Calculated properties

According to hybrid DFT (HSE06), tetragonal SrTiO3 (space group I4/mcm) has a calculated band gap of 3.46 eV. Measurements on SrTiO3 (I4/mcm) find a band gap of 3.26 eV (perovskite, single crystal, 3 K, optical absorption).
According to DFT (LDA), WSnS<sub>3</sub>Se (space group P3m1) has a formation energy of -0.45 eV/atom.
According to DFT-PBE, Cs<sub>5</sub>NaSe<sub>3</sub> (space group P-62m) has a calculated band gap of 1.17 eV.
At the EDIP (force field) level, 4H-SiC (space group P63mc) (-2.4% biaxial strain in the (0001) plane) shows an energy relative to the unstrained cell of 19.71 meV/atom and a mean in-plane stress, positive in tension of -13.07 GPa.
At the RPBE level, BaHf2O6Sr (space group #123) (remark: doubtful) shows a hole mass (harmonic mean over directions) of 1.239 m_e.
According to PBE+D3, ε-Bi2O3 (space group Pccn) (+0.5% biaxial strain in the (100) plane) has an energy relative to the unstrained cell of 0.255 meV/atom and a mean in-plane stress, positive in tension of 0.389 GPa.
According to PET-MAD-S 1.6+D3(BJ) (machine-learned potential), HfNF (space group F-43m) has a formation energy of -2.64 eV/atom.
According to DFT-PBE, WMo (space group Cmmm) (-0.8% uniaxial strain along [001]) has a density of states within about 0.2 eV of the Fermi level of 0.544 states/eV per atom, a mean Fermi velocity of 7.611 10⁵ m/s, an energy relative to the unstrained cell of 1.033 meV/atom and a uniaxial stress, positive in tension of -2.702 GPa.
At the GW (G0W0@LDA) level, magnesium sulfide (space group F-43m) (+1.5% [111] uniaxial strain, lateral dimensions fixed) shows a calculated band gap of 4.94 eV.
At the hybrid DFT (HSE06) level, a sheet of ZnGa2O4 shows a calculated band gap of 2.32 eV.
At the GLLB-SC level, KO<sub>3</sub>Cl (space group Pnma) shows a calculated band gap of 8.73 eV. Measurements on KO3Cl (P21/m) find a band gap of 8.0 eV (reflection and photoemission yield spectra).
According to rev-vdW-DF2, Ge<sub>2</sub>Sc<sub>2</sub>S<sub>5</sub> (space group P-3m1) has a hole mass (harmonic mean over directions) of 0.543 m_e.